Computed values

HSE predicts that NaLuF4 (Pnma) has a calculated minimum direct band gap of 9.64 eV.
r²SCAN gives the (0001) surface of Cu9Zn5 (R-3m) a surface formation energy of 1.26 J/m2.
ensemble Monte Carlo (on r2SCAN's valleys corrected by HSE06) predicts that Cd5P2I4 (C222) (bands: hse06, direction: fastest, kelvin: 300, field: 100, length: 50) has a peak electron drift velocity of 1.03 10⁷ cm/s, an electric field to reach 90% of the maximum electron drift velocity of 30 kV/cm, a field strength at which the electron drift velocity v_d peaks of 40 kV/cm, a relative decrease in electron velocity between the peak-velocity field and twice that field of 28 %, an electron drift velocity v_d at E = 100 kV/cm of 0.65 10⁷ cm/s and an electron ⟨E⟩ at 100 kV/cm of 0.571 eV.
r²SCAN gives MgCd2Sb2 (P42/nmc) (temperature: 300) a κ_L along the highest-κ direction at 300 K (r2SCAN, BTE) of 0.74 W m-1 K-1, a Tr(κ_L)/3 of the isotopically pure material at 300 K (BTE, r2SCAN functional) of 0.70 W m-1 K-1, a four-phonon contribution to the total scattering rate of heat-carrying phonons at 300 K (BTE, r2SCAN) of 19.8 %, a thermal-conductivity-weighted median phonon mean free path at 300 K from r2SCAN BTE calculations of 20.7 nm, a r2SCAN-BTE κ_l ∥ a at 300 K of 0.74 W m-1 K-1 and a lattice contribution to the thermal conductivity along b at 300 K (Boltzmann transport, r2SCAN meta-GGA) of 0.74 W m-1 K-1.
Boltzmann equation in PET-MAD, on a structure that the potential relaxed and DFT didn't predicts that Sc2Pt2BiSb (P-4m2) (temperature: 300, grain: 50) has an average phonon thermal conductivity at 300 K from Boltzmann transport with an ML potential of 9.98 W m-1 K-1, a lattice thermal conductivity along the most conductive direction at 300 K from the Boltzmann transport equation with a machine-learned potential of 10.31 W m-1 K-1, a lowest principal lattice thermal conductivity (LTC) at 300 K from a phonon BTE calculation with a machine learning potential (MLP) of 9.34 W m-1 K-1, a MLIP-based Boltzmann-transport lattice thermal conductivity anisotropy (highest/lowest direction) at 300 K of 1.10, an isotopically pure mean κ_L at 300 K (MLIP, BTE) of 10.02 W m-1 K-1 and a MLIP-BTE average phonon linewidth normalized by frequency at 300 K of 0.61 %.
r²SCAN predicts that a (11-1)-oriented surface of CsRbSiO3 (C2/m) has a surface formation energy of 0.22 J/m2.
r2SCAN+rVV10 gives LiMg6Ga2AlTe9 (P2/c) a density ρ of 4.05 g/cm^3, a formation energy ΔE_cp relative to the most competing phases of 15 meV atom⁻¹ and a cohesive energy E_c of 3.21 eV per atom.
r²SCAN gives Sc3SeS3 (Cm) (wavelength: 1000, thickness: 10) a CIELAB yellow-blue coordinate b* of -11, a chroma in the L*a*b* color space of 11, a flat-surface solar absorptance of 74 %, a T_vis (daylight, 10 nm thick film) of 80 %, a hyperbolic window width ΔE of 0.18 eV and a polarization contrast in reflectance at 1000 nm of 10 points.
r²SCAN predicts that Ti6Ta2CN7 (R-3m) has a density ρ of 7.99 g/cm^3, a formation energy ΔE_cp relative to the most competing phases of 44 meV atom⁻¹, a cohesive energy E_c of 6.99 eV per atom and an electronic density of states at the Fermi level N(E_F) of 0.39 per eV per atom.
G0W0 from r2SCAN gives AcB4 (P4/mbm) (start: r²SCAN) a G0W0 electron lifetime at 2 eV of 8.7 fs, a G₀W₀ IMFP for 2 eV electrons of 6.1 nm, a G0W0 hole lifetime at 2 eV of 8.9 fs, a hole λ_inel (2 eV, G₀W₀) of 3.1 nm and a G₀W₀ IMFP for 5 eV electrons of 1.3 nm.
r²SCAN gives pyrochlore Gd2Sn2O7 (remark: without LO-TO splitting) a maximum zone-center phonon frequency (no LO-TO splitting) of 733 cm^-1. Experiment gives it a highest zone-centre phonon of 741 cm⁻¹ (Raman).
r²SCAN predicts that the (10-10) surface of Dy3Ga2Sn3 (P-62m) has a vacuum work function of 3.77 eV.
HSE predicts that Sb4B2O9 (Pmmn) has a calculated E_gap of 4.13 eV.
r²SCAN predicts that RbIn5Se8 (C2/m) (spin polarisation off) has a calculated minimum direct band gap of 1.02 eV.
first-order quasi-harmonic phonons in HSE06 (with r2SCAN's k-mesh correction) predicts that Mg4B6O12S (I-43m) has a HSE06 maximum directional coefficient of thermal expansion at 300 K of 2.7 ppm/°C and a HSE06 maximum axial CTE magnitude at 300 K of 2.7 ppm/°C.
anisotropic Eliashberg theory in r2SCAN predicts that MoH2 (Fm-3m) (spin-orbit: if heavy) has a superconducting transition temperature from anisotropic Eliashberg theory in r2SCAN, including any correction for spin-orbit coupling of 12.6 K.